## triclinic Mn2S3O12 in P1
r²SCAN+U results
remark: the magnetic order is undecided
largest atomic moment: 3.42 μB
magnetisation: 0.43 T
lead of parallel spins over the best other order: 0.0 meV per magnetic atom

## triclinic Fe4K13O17 in P-1
r²SCAN results
largest atomic moment: 2.06 μB
magnetisation: 0.22 T
lead of parallel spins over the best other order: 1 meV per magnetic atom

## tetragonal PbInLi2 in P4/mmm
r²SCAN results
density: 6.72 g/cm³
energy above competing phases: 27 meV/atom
cohesive energy: 2.41 eV/atom
states at Fermi level: 0.33 per eV per atom

## tetragonal AgCsCl2 in P4/mbm
HSE06 results
theoretical band gap: 3.33 eV
lab value: AgCsCl2 (Cmcm): band gap 4.17 eV (powder, UV-vis absorption)

## Cs2RbCrO4 in Pmmn
r²SCAN+U results
formation energy: -1.97 eV/atom

## FeGe3O8 in P2/m
r²SCAN+U results
formation energy: -1.73 eV/atom

## δ-YH2 in Fm-3m
r²SCAN results
net magnetic moment: 0.00 μB/atom

## SrMg2Bi2 in P-3m1
HSE06 results
theoretical least direct gap: 1.07 eV

## hexagonal Mo2WSe6 in P-62m
an optimally tuned hybrid (PBE-based) results
tuned share of exact exchange at short range: 7.4 %
spread of the Wannier function that it's tuned on: 4.38 Å²

## hexagonal RhSeI in P6_3mc
HSE06 results
theoretical least direct gap: 1.51 eV

## cubic TaHf3C4 in Pm-3m
r²SCAN results
theoretical band gap: 0.00 eV

## rhombohedral RbF3 in R-3m
B3LYP results
volume: 25.5 Å³/atom

## orthorhombic FeCsF4 in Cmcm
PBE results
volume: 21.0 Å³/atom

## CsV2OSe2 in P4/mmm
r²SCAN+rVV10 results
density: 5.36 g/cm³
energy above competing phases: -107 meV/atom
cohesive energy: 4.86 eV/atom
states at Fermi level: 0.25 per eV per atom

## hexagonal NaRbTeO3 in P6_3
PBE results
formation energy: -1.41 eV/atom

## tetragonal Pt4Co5H in I-4m2
r²SCAN results
density: 14.79 g/cm³
energy above competing phases: 58 meV/atom
cohesive energy: 4.93 eV/atom
states at Fermi level: 0.69 per eV per atom

## triclinic V2Cu4O9 in P1
r²SCAN results
net magnetic moment: 0.00 μB/atom

## triclinic Bi4O5Te in P1
HSE06 results
theoretical band gap: 1.80 eV

## trigonal Be2MgAs2 in P-3m1
HSE06 results
theoretical band gap: 0.96 eV

## KLiMn2O4 in Immm
r²SCAN+U+rVV10 results
volume: 11.5 Å³/atom

## cubic NaBF4 in F-43m
PBE results
net magnetic moment: 0.00 μB/atom

## rhombohedral VMnMgTe3 in R3m
r²SCAN+rVV10 results
largest atomic moment: 4.35 μB
magnetisation: 0.15 T
lead of parallel spins over the best other order: -114 meV per magnetic atom

## Sm5Ge3C in P63/mcm
the Hubbard-I limit (on PBEsol, with multiplets scaled to measurement) results
height of the empty 4f level above the Fermi level: 1.48 eV
valence of the lanthanide in the Hubbard-I limit: 3

## cubic Bi4Au3Pr3 in I-43d
PBE results
density: 11.00 g/cm³

## Gd6Cu2Al in Immm
r²SCAN results
formation energy: -0.16 eV/atom

## BaTa2O6 in P4/mmm
r²SCAN results
density: 7.75 g/cm³
energy above competing phases: 82 meV/atom
lab value: BaTa2O6 (hexagonal, P6/mmm): density 7.65 g/cm³ (experimental density)

## Li2SiAs2 in Cc
r²SCAN results
formation energy: -0.54 eV/atom

## trigonal MnCd3S4 in P3m1
r²SCAN results
density: 4.42 g/cm³
energy above competing phases: 12 meV/atom
cohesive energy: 3.16 eV/atom

## trigonal MoCuRb2Cl6 in P-3m1
r²SCAN+U results
net magnetic moment: 0.00 μB/atom

## monoclinic HfCuRbTe3 in P2_1/m
HSE06 results
theoretical least direct gap: 0.64 eV

## NiAs-type BeTe in P63/mmc
r²SCAN results
volume: 19.4 Å³/atom

## monoclinic Pb3O3H2I2 in C2/m
r²SCAN results
volume: 24.3 Å³/atom